- 1T-PtS2 (P-3m1): rev-vdW-DF2 lowest optical phonon frequency at Γ (imaginary shown as negative) 293.0 cm⁻¹
- Be4HgSe4Te (Imm2): r2SCAN computed band gap 1.79 eV
- Pb2SeTe (R-3m): r2SCANh computed band gap 1.11 eV; vs expt.: PbSe0.5Te0.5 (alloy, Fm-3m): band gap 0.3 eV (300 K, optical gap)
- zinc-blende ZnSe (F-43m): HSE06 computed band gap 2.43 eV; vs expt.: band gap 2.8 eV (0 K)